## BiSbO4 (space group P21/c), -4.5% biaxial strain in the (001) plane, other dimensions held
PBE+D3(BJ) results
m_e*: 0.43 mₑ

## calcite-type GaBO3
MACE-MPA-0 (machine-learned potential) results
volume: 9.0 Å³/atom
observed: volume 8.53 Å³/atom (100 K, diffraction)

## Cd3MnO4 (space group Pm-3m), -4.5% uniaxial strain along [001], other dimensions held
GGA-PBE results
net magnetic moment μ: 0.00 Bohr magnetons per atom

## sphalerite (ZnS), biaxially strained by +2.4% in the (001) plane
GGA-PBE results
volume: 20.6 Å³/atom
observed: unstrained ZnS (F-43m): volume 19.09 Å³/atom (diffraction)

## AgInSe2 (space group I-42d), on the lattice of AgGaSe2
r²SCAN results
calculated E_g^dir: 0.508 eV
observed: unstrained AgInSe2 (chalcopyrite, I-42d): band gap 1.24 eV

## tetragonal PbTiO3 (space group P4mm), uniaxial strain ε = +1.6% along [110]
HSE results
calculated E_g^dir: 3.315 eV

## YLuAl2O6 (space group P-3m1)
GGA-PBEsol results
cell length a: 3.397 Å
c: 11.37 Å
density: 6.045 g/cm³
average nearest-neighbour interatomic distance: 1.925 Å
minimum first-shell coordination distance d_min of O: 1.814 Å
maximum distance from O to its first-shell neighbors: 1.962 Å

## rock-salt SrSe (space group Fm-3m), at 1 gigapascals
GW (G₀W₀@PBE) results
calculated E_g: 3.52 eV
observed: SrSe (Fm-3m) at ambient pressure: band gap 3.81 eV (single crystal, optical spectra)

## Ru2CoCu (space group Pmmm)
GGA-PBEsol results
remark: doubtful
volume: 12.1 Å³/atom

## SnCl4 (space group P2/c), biaxially strained by +2.4% in the (001) plane
HSE06@PBE results
calculated E_g: 3.79 eV

## Ti2PbSnO6 (space group R-3)
GGA-PBE results
wavenumber of the lowest-lying optical phonon at the Brillouin zone centre (negative if imaginary): 24.73 cm^-1
average ε_∞: 6.185
directionally averaged long-wavelength refractive index: 2.487
double refraction (n_e − n_o): -0.273

## ThTi2O6 (space group C2/m), uniaxial strain ε = +2% along [001]
GGA-PBEsol results
wavenumber of the lowest-lying optical phonon at the Brillouin zone centre (negative if imaginary): 113.2 cm^-1

## InN (space group F-43m)
HSE results
calculated E_g: 0.35 eV
observed: band gap 0.61 eV (zincblende, direct)

## NbTi3O8 (space group Pmm2)
GGA-PBEsol results
remark: doubtful
electronic DOS in a window of about ±0.4 eV centered on the Fermi energy: 0.320 states/eV per atom

## Si7C (space group P3m1), uniaxial strain ε = -1.6% along [11-20]
PW91 results
remark: doubtful: it includes the strain energy of another functional's geometry
energy difference ΔE with respect to the unstrained lattice: 2.302 meV/atom

## IrPt2NiSi4 (space group Pm), biaxially strained by -3% in the (100) plane
LDA results
maximum distance from Ni to its first-shell neighbors: 2.835 Å
ε_⊥ (normal to the (100) plane): 3.073 %

## Ta2ZnPb (space group Pmmm)
SCAN results
remark: doubtful
mean Fermi speed: 4.751 10⁵ m/s

## Ti4HfCN4 (space group R3m), -2.25% (0001) biaxial strain, out-of-plane dimension fixed
GFN1-xTB (tight binding) results
energy difference ΔE with respect to the unstrained lattice: 17.28 meV/atom
mean biaxial stress (tension positive): -14.27 GPa

## PdPt2Ni2 (space group Imm2)
r2SCAN+rVV10 results
electronic DOS in a window of about ±0.2 eV centered on the Fermi energy: 1.030 states/eV per atom
spin polarisation of the electronic states near the Fermi level: -65.24 %
largest atomic spin magnetic moment: 0.968 μB

## ordered Ge0.5Si0.5O2 (space group P2_1/c), +1% strain along the [010] axis, no transverse cell relaxation
GGA-PBEsol results
m_e*: 0.35 mₑ

## Ti2N2O (space group Cmc2_1), +1.5% (010) biaxial strain, out-of-plane dimension fixed
SevenNet-l3i5 (machine-learned potential) results
energy difference ΔE with respect to the unstrained lattice: 6.226 meV/atom
mean biaxial stress (tension positive): 3.913 GPa

## La2Au3Sb (space group Pmm2), -0.5% biaxial strain in the (001) plane
PET-MAD-S 1.6 (machine-learned potential) results
volume: 25.5 Å³/atom

## CoCu2Ni (space group Cmmm)
GGA-PBE results
volume: 11.4 Å³/atom

## ordered In0.5Al1.5O3 (space group Cm), biaxially strained by -2.25% in the (100) plane
PET-OMat-S (machine-learned potential) results
energy difference ΔE with respect to the unstrained lattice: 9.737 meV/atom
mean biaxial stress (tension positive): -6.564 GPa

## Li4TiO4 (space group Cmcm), +2.25% shear strain between [001] and [010]
GGA-PBEsol results
energy difference ΔE with respect to the unstrained lattice: 0.733 meV/atom
shear stress σ_s: 1.057 GPa

## Ge6Sn2Se7Te (space group Pm)
PET-OMAD-S (machine-learned potential) results
enthalpy of formation: -0.27 eV atom⁻¹

## SrAl2ZrO6 (space group Imm2), at 3 gigapascals
GGA-PBE results
maximum distance from Al to its first-shell neighbors: 2.040 Å
relative volume change: -1.759 %

## In2GeHfO7 (space group Cm)
MACE-MPA-0+D3(BJ) (machine-learned potential) results
volume: 14.3 Å³/atom

## wurtzite-stannite Li2CdGeS4
GGA-PBEsol results
volume: 21.1 Å³/atom
observed: volume 21.10 Å³/atom (296 K, diffraction)

## Ba2YNbO6 (space group P4/mmm)
LDA results
m_e*: 0.68 mₑ

## Li2PdAl (space group F-43m)
GGA-PBE results
electronic density of states at the Fermi level N(E_F): 0.378 states/eV per atom
mean Fermi speed: 8.371 10⁵ m/s

## Mn3CoNi4 (space group Cmmm), biaxially strained by -0.8% in the (001) plane
PET-OMat-S (machine-learned potential) results
volume: 11.7 Å³/atom